Calculated properties

orthorhombic Ga2MnO5 (space group Cmcm, No. 63)
functional: PBE+U
magnetic moment: 0.4 μB per atom

monoclinic WTi3O8 (space group C2/m, No. 12), ε_biax = +1.5% in the (010) plane
functional: PBE
magnetic moment: 0.1 μB per atom

tetragonal PbVGe2 (space group P-4m2, No. 115), cell parameters taken from PbSiGe2
functional: PBEsol
magnetic moment: 0.2 μB per atom

orthorhombic TiVO4 (space group Pmmm, No. 47), ε_biax = -1.5% in the (001) plane
functional: PBEsol
magnetic moment: 0.2 μB per atom

monoclinic K2Mn2O3 (space group P21/c, No. 14), ε_biax = -1.5% in the (100) plane
functional: LDA
magnetic moment: 1.4 μB per atom

tetragonal Mn6AuGaC2 (space group P4/mmm, No. 123)
functional: PW91
magnetic moment: 1.5 μB per atom

RuIr4Co3 (space group P2)
functional: PBEsol
remark: doubtful
magnetic moment: 0.4 μB per atom

monoclinic CoPt3Ni2 (space group C2/m, No. 12)
functional: PBEsol
magnetic moment: 0.7 μB per atom

ThCr2Si2-type LaCo2P2, antiferromagnetic order between adjacent (001) planes
functional: AM05
magnetic moment: 0.0 μB per atom
measured: LaCo2P2 (I4/mmm): net moment 0.184 μB/atom (at 2 K, from Arrott plots of the magnetisation, on a single crystal)

NiAs-type chromium monotelluride
functional: LDA
magnetic moment: 1.9 μB per atom
measured: saturation moment per atom 1.25 μB (0 K)

MnO2 (space group I4/m), spins ferromagnetic
functional: PBE+U
magnetic moment: 1.0 μB per atom

monoclinic Ca2NiNbO6 (space group P21/m, No. 11)
functional: r2SCAN
magnetic moment: 0.1 μB per atom

tetragonal TiTaCo6 (space group P4/mmm, No. 123)
functional: LDA
magnetic moment: 0.0 μB per atom

rhombohedral K4MoPtF12 (space group R-3m, No. 166)
functional: HSE06
magnetic moment: 0.1 μB per atom

VTi2ZrN4 (space group P2/m), -2% biaxial strain in the (010) plane
functional: PBE
magnetic moment: 0.1 μB per atom

orthorhombic TaRuO4 (space group Cmmm, No. 65)
functional: LAK
magnetic moment: 0.2 μB per atom